DFT results

## alpha-bismuth iron oxide, under biaxial strain of +1% in the (10-10) plane
r²SCAN+rVV10 results
highest spin moment of any atom: 3.876 μB
energy difference ΔE with respect to the unstrained lattice: 1.099 meV atom⁻¹
⟨σ∥⟩ (tension positive): 1.408 GPa
expt.: unstrained BiFeO3 (perovskite, R3c): ordered moment 3.7 μB (for Fe, neutron diffraction)

## rhombohedral F6MgRh (R-3)
DFT-HSE06 results
highest spin moment of any atom: 0.792 μB

## rhombohedral Ba2LaO6Ru (R-3), +1% [0001] uniaxial strain
DFT-PBEsol results
remark: not the ground state
highest spin moment of any atom: 1.668 μB
energy difference ΔE with respect to the unstrained lattice: 0.469 meV atom⁻¹
σ_uniaxial (tensile > 0): 0.964 GPa
expt.: unstrained Ba2LaO6Ru (P-1): ordered moment 1.96 μB (powder, for Ru, neutron diffraction)

## rhombohedral F6PdRu (R-3), under biaxial strain of +1% in the (0001) plane
DFT-HSE06 results
highest spin moment of any atom: 1.720 μB

## tetragonal Co2GaLiSe4 (I-42m)
WC results
highest spin moment of any atom: 2.183 μB

## trigonal O6PbRuTe (P312), +2% equibiaxial strain in (0001), other strain components zero
SOGGA results
highest spin moment of any atom: 1.403 μB
energy difference ΔE with respect to the unstrained lattice: 10.70 meV atom⁻¹
⟨σ∥⟩ (tension positive): 6.298 GPa

## tetragonal BaMnSn (P4/nmm)
optPBE-vdW results
highest spin moment of any atom: 3.773 μB

## ScVO2Cl2 (Pmm2)
MS1 results
highest spin moment of any atom: 1.862 μB

## trigonal CaI6MgV (P312)
r²SCAN+D3(BJ)+SOC results
highest spin moment of any atom: 2.658 μB
largest single-atom μ_orb (magnitude): 0.016 μB

## rhombohedral Ga3GdO6 (R3), [0001] axis strained by +2.4%, remaining dimensions unchanged
MGGAC results
highest spin moment of any atom: 6.794 μB

## 2H-vanadium(IV) telluride, lattice fixed to that of MoTe2
DFT-r2SCAN results
highest spin moment of any atom: 1.196 μB

## monoclinic gadolinium orthotantalate (P2/c), under biaxial strain of +2% in the (001) plane
DFT-r2SCAN results
highest spin moment of any atom: 6.928 μB
energy difference ΔE with respect to the unstrained lattice: 7.990 meV atom⁻¹
⟨σ∥⟩ (tension positive): 4.859 GPa

## HfV2SSe5 (P3m1)
HSE06+D3(BJ) results
highest spin moment of any atom: 1.332 μB

## orthorhombic Br3ClCuRb2 (Amm2)
LDA+SOC results
remark: not the ground state
highest spin moment of any atom: 0.332 μB
largest single-atom μ_orb (magnitude): 0.010 μB

## O3-lithium chromite
optB86b-vdW results
highest spin moment of any atom: 2.805 μB
expt.: ordered moment 2.68 μB (for Cr, neutron diffraction)

## Sr2RuAlO6 (Fm-3m), +1.5% biaxial strain in the (001) plane, other dimensions held
HSE12s results
remark: not the ground state
highest spin moment of any atom: 1.877 μB
energy difference ΔE with respect to the unstrained lattice: 6.846 meV atom⁻¹
⟨σ∥⟩ (tension positive): 6.289 GPa

## tetragonal F2Mn2OSe2Sr2 (I4/mmm)
PBEsol+SOC results
highest spin moment of any atom: 4.164 μB
largest single-atom μ_orb (magnitude): 0.001 μB

## trigonal Bi2CoO6 (P-31m)
DFT-HSE06 results
highest spin moment of any atom: 2.756 μB

## cubic O4VZn2 (Fd-3m)
DFT-HSE06 results
highest spin moment of any atom: 1.108 μB

## cubic AlCoMn2 (F-43m), under biaxial strain of +3% in the (110) plane
DFT-r2SCAN results
remark: doubtful: the run may have ended in a false, metastable or unconverged electronic or spin state
highest spin moment of any atom: 3.692 μB

## monoclinic CrCu2GaO4 (C2/m)
HSEsol results
highest spin moment of any atom: 2.854 μB

## trigonal AsBaO6Rh (P312)
LDA+SOC results
highest spin moment of any atom: 0.005 μB

## rhombohedral HgMn3S2Te2 (R3m)
r²SCAN+rVV10 results
remark: not the ground state
highest spin moment of any atom: 4.516 μB

## CrTiSi3C5 (P3m1), -0.5% biaxial strain in the (0001) plane
DFT-HSE06 results
highest spin moment of any atom: 2.100 μB
energy difference ΔE with respect to the unstrained lattice: 0.838 meV atom⁻¹
⟨σ∥⟩ (tension positive): -2.430 GPa

## rhombohedral AgFeO6Sr2 (R-3)
DFT-HSE06 results
highest spin moment of any atom: 3.150 μB

## triclinic F4MoN2 (P-1), -0.8% [100] uniaxial strain
rMS-RPBEl results
highest spin moment of any atom: 1.741 μB

## tetragonal Ba2CrNbO2S4 (I4/mmm)
LAK results
remark: not the ground state
highest spin moment of any atom: 2.866 μB

## MnHgS2 (P3m1), on the lattice of CdHgS2
HISS results
highest spin moment of any atom: 4.619 μB

## rhombohedral MoO6TaV2 (R3), under an applied pressure of 5 GPa
DFT-PBEsol results
remark: doubtful: it relaxed to a cell whose proportions differ from the given one's by over 8%
highest spin moment of any atom: 1.489 μB

## CsGdO2 (P63/mmc)
DFT-r2SCAN results
highest spin moment of any atom: 6.750 μB

## pyrochlore Lu2O7V2
DFT-HSE06 results
highest spin moment of any atom: 0.880 μB
expt.: ordered moment 0.97 μB (powder, for V, 5 K, SQUID saturation moment per V)

## tetragonal IrNiO6Sr2 (I4/m)
DFT-r2SCAN results
highest spin moment of any atom: 1.773 μB